Simulation summary

1. cubic ZrBaO3: r2SCAN mean atomic volume 14.9 Å^3/atom; vs measured: volume 14.73 Å³/atom (diffraction)
2. SnPb (F-43m, no. 216): r²SCAN+rVV10 net spin moment 0.00 μ_B/atom
3. In2SiSe (I-42d): the study of doping limits (r²SCAN+rVV10, against HSE06's band edges) VBM-referenced Fermi energy at the hole-doping limit 0.61 eV, n-type doping limit below the CBM -0.41 eV
4. InSiS3 (P-31m, no. 162), (0001)-oriented surface: band alignment in G0W0 (on r²SCAN's bands) ionisation potential of the most stable crystal face from one-shot GW 7.21 eV, depth of the G0W0 quasiparticle conduction band edge below the vacuum level 4.94 eV